Calculations on a neutral P interstitial in CuAu-ordered Ga2PAs in P-4m2 (32-atom cell) with LDA yield a theoretical maximum bandgap in the neighbourhood of the Fermi energy of 0.344 eV and a theoretical occupied-unoccupied gap of 0.000 eV. Experiment gives undoped Ga2PAs (alloy, F-43m) a band gap of 2.0 eV (300 K).
With HSEsol, we obtain for a neutral tellurium interstitial (Teᵢ) in tetragonal ReSTe in I4̄m2 (24-site supercell) a theoretical maximum bandgap in the neighbourhood of the Fermi energy of 0.482 eV and a theoretical occupied-unoccupied gap of 0.482 eV.
With mBJ, we obtain for a neutral oxygen vacancy (V_O) in trigonal tin dioxide in P3₂21 (27-site supercell) a theoretical maximum bandgap in the neighbourhood of the Fermi energy of 3.612 eV and a theoretical occupied-unoccupied gap of 3.612 eV. In experiments on undoped SnO2 (rutile, P42/mnm), the band gap is 3.7 eV.
Calculations on sulfur on the phosphorus site (S_P) in trigonal Ga₃PAs₂ in P3m1 (site fraction 1/4) with PBEsol yield a theoretical maximum bandgap in the neighbourhood of the Fermi energy of 0.406 eV and a theoretical occupied-unoccupied gap of 0.000 eV.
With HSEsol, we obtain for β-germanium nitride in P6₃/m a theoretical maximum bandgap in the neighbourhood of the Fermi energy of 3.670 eV and a theoretical occupied-unoccupied gap of 3.670 eV.
Calculations on Se in P3121 with HSE06 yield a theoretical maximum bandgap in the neighbourhood of the Fermi energy of 1.147 eV and a theoretical occupied-unoccupied gap of 1.147 eV. In the lab, it shows a band gap of 1.74 eV.
With HSEsol, we obtain for monoclinic ordered W₀.₂₅Mo₀.₇₅O₃ in Pm a theoretical maximum bandgap in the neighbourhood of the Fermi energy of 2.571 eV and a theoretical occupied-unoccupied gap of 2.571 eV.
With LAK, we obtain for rhombohedral chromium(III) fluoride in R3̄c a theoretical maximum bandgap in the neighbourhood of the Fermi energy of 2.692 eV and a theoretical occupied-unoccupied gap of 2.692 eV.